DFT results

* yttrium zirconate (Y₂Zr₂O₇) [C2/m]: GGA-PBEsol lowest q = 0 optical phonon frequency ν_opt (minus sign if imaginary) 68.34 cm⁻¹, directionally averaged lattice thermal conductivity κ_L at 300 K 4.005 W/(m K), isotropic average of the lattice thermal conductivity tensor at 300 K in the absence of isotopic disorder 4.011 W/(m K)
* CsGaNH [P3m1]: r²SCAN+D4 hole conductivity effective mass (directional harmonic mean) 0.598 m0
* Hf-Mo compound Hf₂Mo [I4/mmm], in the Ti₂Mo lattice: HSE06 lowest q = 0 optical phonon frequency ν_opt (minus sign if imaginary) 87.42 cm⁻¹
* Zn4Al3GaAs4O4 [P1]: DD-r²SCANH+SOC calculated minimum direct energy gap 1.819 eV
* barium zirconium nitride BaZrN₂ [P4/nmm], at 4 GPa: GGA-PBEsol lowest q = 0 optical phonon frequency ν_opt (minus sign if imaginary) 83.78 cm⁻¹
* SbNbO₄ [Cmc2₁], biaxially strained by +0.8% in the (001) plane: r²SCAN (remark: without LO-TO splitting) highest optical phonon frequency at Γ 880 cm⁻¹
* ω-Zr [P6/mmm]: GGA-PBEsol (remark: without LO-TO splitting) highest optical phonon frequency at Γ 148 cm⁻¹
* ordered Sc₀.₂₅In₀.₅Al₀.₂₅N [R3̄m], at 2 GPa: GGA-PBEsol (remark: without LO-TO splitting) highest optical phonon frequency at Γ 641 cm⁻¹
* LaSbO4 [I41/a]: HSE06 effective mass of electrons 0.46 m0
* SrZnC₂O₆ [R3̄]: GGA-PBEsol bulk elastic modulus 93 GPa
* K2Li2SeTe [P4mm], +2.4% uniaxial strain along [110]: HSE06 atomic volume 27.6 A^3/atom
* MnP-type tungsten phosphide [Pnma]: HSE06 (remark: doubtful: it includes the strain energy of another functional's geometry) ΔH_f -0.41 eV atom⁻¹
* BeMgGeTe₄ [I4̄]: r²SCAN effective mass of electrons 0.35 m0
* barium scandium oxide Ba₃Sc₄O₉ [R3̄]: GGA-PBEsol density ρ 5.388 g cm⁻³, nearest-neighbor distance averaged over all atoms 2.181 Å, a 5.752 Å, c 23.74 Å, mean Sc-site bond distance (CN = 6) 2.121 Å
* calcium tin selenide Ca₃SnSe₄ [Cmmm]: GGA-PBEsol hole conductivity effective mass (directional harmonic mean) 0.693 m0, shear modulus (VRH average) 31.24 GPa, Young's modulus (Voigt–Reuss–Hill average) 78.24 GPa, Poisson's ratio (Voigt–Reuss–Hill average) 0.252, v_L (polycrystal) 4.606 km/s
* barium dititanate (BaTi₂O₅) [C2]: r²SCAN atomic volume 12.8 A^3/atom; vs experimental value: volume 12.70 Å³/atom (293 K, diffraction)